First-principles data

compound, space group, system, method, volume [A^3/atom], experimental value
GaIn2P3, #156, -, PET-OMat-S (machine-learned potential), 24.6, -
Ga5Al3N8, #25, -, DFT-LDA, 12.0, -
Ge3ZrHf2O9, #123, -, DFT-LDA, 13.2, -
NbScO4, #115, -, SevenNet-0 (machine-learned potential), 10.7, -
rock-salt InSb, Fm-3m, -, DFT-LDA, 27.0, InSb (F-43m): volume 34.12 Å³/atom (diffraction)
Sb2O5, #14, at p = 5 GPa, r2SCAN+rVV10, 11.0, Sb2O5 (C2/c) at ambient pressure: volume 11.37 Å³/atom (diffraction)
Ca2ZrPbO6, Fm-3m, -, MACE-MPA-0 (machine-learned potential), 14.9, -
Sn, #194, (11-20) in-plane biaxial strain of -0.8%, vdW-DF-cx, 35.6, "unstrained Sn (I41/amd): volume 27.06 Å³/atom (298 K, diffraction)"
Bi2O3, P-421c, -, MACE-MPA-0 (machine-learned potential), 19.0, volume 16.91 Å³/atom (diffraction)
CaSrCuO3, Imm2, -, DFT-LDA, 12.8, -
ZrS2, P-3m1, -, PBE+D3(BJ), 21.8, -
InTe-I, -, -, DFT (PBEsol), 30.5, InTe (Fm-3m): volume 29.22 Å³/atom (diffraction)
Bi2Sb2STe5, #12, -, r2SCAN+D3(BJ), 32.4, -
stannite-type ZnCu2GeSe4, -, at p = 4 GPa, r2SCAN meta-GGA, 20.7, ZnCu2GeSe4 (I-42m) at ambient pressure: volume 21.73 Å³/atom (diffraction)
ScK3Cl6, #225, -, DFT (PBEsol), 30.5, -
Ag9InSbBi, #156, -, PET-OMAD-S (machine-learned potential), 18.7, -
In2ZnSe4, #39, -, r2SCAN meta-GGA, 27.5, In2ZnSe4 (I-4): volume 26.60 Å³/atom (diffraction)
LiNaB2O4, #82, "I-4-type order, 100% pairs of dissimilar atoms", DFT (PBE), 8.1, -
NiPtGe2, #26, -, r2SCAN meta-GGA, 14.8, -
Ti3SrCa2O9, #38, -, DFT (PBEsol), 11.6, -
AsSe, #225, -, DFT-LDA, 20.5, AsSe (P21/c): volume 26.63 Å³/atom (diffraction)
MgZnPI, P3m1, -, PBE+D3, 28.0, -
GaInTeSe, #46, -1% [100] uniaxial strain, r2SCAN meta-GGA, 28.5, -
NiCo2Si6, #164, at p = 8 GPa, r2SCAN meta-GGA, 12.1, -